| crystal | symmetry | system | theory | result | lab value |
|---|---|---|---|---|---|
| monoclinic silver copper oxide (AgCuO2) | No. 12 | - | PBE | atomic volume 13 Å^3/atom | AgCuO2 (R-3m): volume = 12.39 Å³/atom (diffraction) |
| rhombohedral PbGe7Te8 | No. 160 | - | r²SCAN+rVV10 | computed band gap 0.7 eV | - |
| Y4Te3Se3 | R3m | - | HSE06 | computed band gap 1.5 eV | - |
| rhombohedral potassium platinum iodide (K2PtI6) | No. 148 | - | HSE06 | computed band gap 1.4 eV | K2PtI6 (P4/mnc): optical gap = 1.36 eV (powder) |
| triclinic intermetallic Sc2Fe | No. 2 | - | r2SCAN | atomic volume 20 Å^3/atom | - |
| triclinic Al3O3(BO3) | No. 2 | - | HSE06 | computed min. direct gap 7.09 eV; ρ 3.48 g/cm3; E_hull (compound itself excluded from the hull) 100 meV atom⁻¹ | - |
| rhombohedral Ag3AsSe3 | No. 161 | - | r²SCAN+D4 | atomic volume 23 Å^3/atom | volume = 23.06 Å³/atom (diffraction) |
| TaNbS2Cl6 | P-1 | compare: mixture | PBE against the same mixture | PBE energy relative to the mixture of competing phases 38 meV atom⁻¹ | - |
| hexagonal zirconium cobalt arsenide (Zr6CoAs2) | No. 189 | - | r2SCAN | ΔEf -0.8 eV per atom | - |
| rhombohedral manganese indium chromium oxide (MnIn4Cr3O14) | No. 148 | - | r²SCAN+U | ρ 6.37 g/cm3; E_hull (compound itself excluded from the hull) 68 meV atom⁻¹ | - |
| tetragonal intermetallic Pd6CuZn2Tl | No. 129 | - | r2SCAN | rigidity modulus 47 GPa; Young's modulus 128 GPa | - |
| BaGe5 | Imma | - | r2SCAN | computed band gap 0.0 eV | - |
| tetragonal lanthanum cobalt germanide (La3Co4Ge4) | No. 139 | u: 8.5, double counting: fixed, kelvin: 600 | PBEsol+DMFT at 600 K with U = 8.5 eV and a fixed double counting | relative DMFT spectral weight of the magnetic ions at the poorer gap edge (taken as 0 for no gap or a gap set by a wide band) 0.0 % | - |
| CsSnVF6 | Imma | - | r²SCAN+U | largest atom-resolved magnetic moment 1.52 μB; net magnetization 0.00 T; min(E_non-FM) − EFM -6 meV per magnetic atom | - |
| triclinic RbReN3Cl5 | No. 2 | - | r²SCAN+rVV10 | computed min. direct gap 0.85 eV | - |
| monoclinic mercury palladium selenide (HgPdSe2) | No. 12 | - | r²SCAN+rVV10 | static dielectric constant 16 | - |
| rhombohedral barium gallium tantalum oxide (Ba2GaTaO6) | No. 166 | - | r2SCAN | computed min. direct gap 4.12 eV | - |
| cubic RbCdF3 | - | - | HSE06 | magnetic moment 0.0 μ_B/atom | - |
| triclinic lutetium copper iron oxide (Lu4CuFe3O12) | No. 2 | - | r²SCAN+U | atomic volume 11 Å^3/atom | - |
| hexagonal europium thorium fluoride (EuThF6) | No. 187 | - | r2SCAN | ρ 7.53 g/cm3; E_hull (compound itself excluded from the hull) 27 meV atom⁻¹; crystal binding energy relative to isolated atoms 5.95 eV per atom; density of states at the Fermi level 1.04 per eV per atom | - |
| RbMnO2 | C2/c | - | r²SCAN+U | ΔEf -1.8 eV per atom | - |
| tetragonal lanthanum silicide (La3Si2) | No. 127 | - | r2SCAN | magnetic moment 0.1 μ_B/atom | - |
| SrMg2Ge2 | I4/mmm | - | r2SCAN | magnetic moment 0.0 μ_B/atom | - |
| Sr2GaNbO6 | I4/m | - | r2SCAN | magnetic moment 0.0 μ_B/atom | - |